Simulation summary

Ir4Ga (space group I4/mmm, no. 139) was studied in PBEsol, where its shear modulus equals 141 GPa and its Young's modulus equals 368 GPa.
Within r2SCAN, Li9WN5 (space group I-4, no. 82) is found to have a density of 3.62 g/cm³, an energy above competing phases of 20 meV/atom and a cohesive energy of 3.84 eV/atom.
The (0001) surface of TiS2 (space group P63/mmc) was studied in r2SCAN+rVV10, where its surface energy equals 0.18 J/m².
Nb2Mo3O14 (space group R-3m, no. 166) was studied in HSE06, where its net moment equals 0.00 μB per atom.
Within r2SCAN, BaTaReO7 (space group R-3, no. 148) is found to have a shear modulus of 25 GPa and a Young's modulus of 68 GPa.
the LaLuB2O6 (01-1) surface (space group P-1, no. 2) was studied in r2SCAN, where its surface energy equals 1.12 J/m².
the PbCdI4 (112) surface (space group I4_1/a, no. 88) was studied in r2SCAN+rVV10, where its surface energy equals 0.21 J/m².
SrCu6In6 (space group Immm, no. 71) was studied in r2SCAN, where its density equals 8.22 g/cm³, its energy above competing phases equals 59 meV/atom, its cohesive energy equals 3.18 eV/atom and its states at Fermi level equals 0.29 per eV per atom.
the L10 MnGa (100) surface (space group P4/mmm, no. 123) was studied in r2SCAN, where its work function equals 3.99 eV.
Ni3IrPt2 (space group P3m1, no. 156) was studied in r2SCAN, where its volume equals 13.2 Å³ per atom.
Ba2IrO6 (space group Fm-3m, no. 225) was studied in r2SCAN, where its shear modulus equals 24 GPa and its Young's modulus equals 63 GPa.
K8Na3GaAl4F24 (space group Pm-3m, no. 221) was studied in r2SCAN, where its volume equals 13.8 Å³ per atom.
Within r2SCAN, Y4RhSe3 (space group Cmcm, no. 63) is found to have a bulk modulus of 65 GPa.
Within r2SCAN, the MnGaGe (112) surface (space group P4/nmm, no. 129) is found to have a surface energy of 1.06 J/m².
MnNiAl2 (space group I4/mmm, no. 139) was studied in r2SCAN, where its largest atomic moment equals 3.03 μB, its magnetisation equals 0.00 T, its size of the spin polarisation at Fermi level equals 0.00 % and its lead of parallel spins over the best other order equals -125 meV per magnetic atom. When Ni0.5Mn0.5Al (alloy, Pm-3m) is measured, the saturation moment per atom is 0.385 μB (4 K, vibrating sample magnetometry).
Within r2SCAN0, Cs8Na4La4H8OF14 (space group Pmm2, no. 25) is found to have an energy of formation of -2.41 eV per atom.
Within r2SCAN, cubic CsSnCl3 (space group Pm-3m, no. 221) is found to have a density of 3.45 g/cm³, an energy above competing phases of 27 meV/atom and a cohesive energy of 3.20 eV/atom. As measured, CsSnCl3 (monoclinic, P21/c) has a density of 3.45 g/cm³ (single crystal, directly measured density).
TlZnInF6 (space group Pnma, no. 62) was studied in r2SCAN, where its energy of formation equals -2.56 eV per atom.
LiNiVO4 (space group Imma, no. 74) was studied in r2SCAN, with faces that a learned potential relaxed and DFT didn't, where its formation energy of a 5 nm particle, from slabs that a learned potential relaxed and DFT didn't equals -2.112 eV per atom.
Within HSE06, Sr2CaONF (space group Imm2, no. 44) is found to have a calculated band gap of 2.61 eV.
Within r2SCAN, Co5AlTe2 (space group I4/mmm, no. 139) is found to have a volume of 17.6 Å³ per atom.
the ordered Ga0.5Al0.5Sb (112) surface (space group P-4m2, no. 115) was studied in r2SCAN, where its adsorption energy of whole NH3 in r2SCAN equals -1.45 eV.
Within r2SCAN+rVV10, Gd2YO3BrF2 (space group P-3m1) is found to have a largest atomic moment of 6.86 μB, a magnetisation of 0.00 T and a lead of parallel spins over the best other order of -2 meV per magnetic atom.
MgNi2Au13CdIn (space group P3, no. 143) was studied in r2SCAN, where its shear modulus equals 26 GPa and its Young's modulus equals 72 GPa.